Simulation summary

Al-doped 4H-SiC (10^20.7 cm⁻³) grown at 1600 °C with an anion share of 0.7
functional: VASP (PBEsol with hybrid band edges)
log10 hole carrier concentration (cm-3): 17.24
acceptor ionization energy: 0.354 eV
compensating charge density (log10 of the value in cm⁻³): 19.99
solute supersaturation Δμ: 0.706 eV

RaAl2Ge2 in P4/nmm, (101)-oriented surface
functional: r2SCAN
E_surf: 0.60 J/m²

C11H6O10 in P21/c
functional: r2SCAN
magnetization M: 0.00 μB per atom

RbVB2O6 in Pmn21
functional: r2SCAN
mean atomic volume: 13.3 Å³/atom

Y5Cl in P-3m1
functional: r2SCAN
ΔH_f: -0.53 eV atom⁻¹

YCoC in P42/mmc
functional: r²SCAN+rVV10
ΔH_f: -0.37 eV atom⁻¹

Sc4C2PI in R-3m
functional: r²SCAN+rVV10
ΔH_f: -1.05 eV atom⁻¹

NdNiRuAs2 in P4/nmm, (112)-oriented surface
functional: the study of adsorption in BEEF-vdW (on RPBE's structures)
BEEF-vdW ensemble uncertainty in the O adsorption energy: 0.25 eV

BaZrF6 in R-3
functional: r2SCAN
mean atomic volume: 14.9 Å³/atom
experiment: BaZrF6 (Cmme): volume = 15.02 Å³/atom (293 K, diffraction)

0.12% Ta-doped Cu with 200 nm grains and Σ5(100) twist GBs
functional: PBE
energy change on segregation: -0.638 eV

strained Si(111) (−1.7%) functionalized with ⅔ monolayer of Br and ⅓ monolayer of H
functional: VASP (HSE06)
surface ionization potential: 5.55 eV
EA: 4.56 eV

Ba2WS4Cl2 in C2
functional: HSE06
theoretical E_g (direct): 2.92 eV

La2BrClF4 in R3m
functional: a calculation of Ce³⁺'s light (PBEsol ΔSCF and a learned potential's force constants)
width of each of the two Ce³⁺ emission bands at 300 K: 318 meV

MnCu5Be2 in P4/mmm
functional: r2SCAN
ΔH_f: -0.06 eV atom⁻¹

IrB2 in C2/m, (10-1)-oriented surface
functional: r²SCAN+rVV10
E_surf: 1.40 J/m²

LaZrN2 in I41/amd
functional: r2SCAN
ΔH_f: -1.59 eV atom⁻¹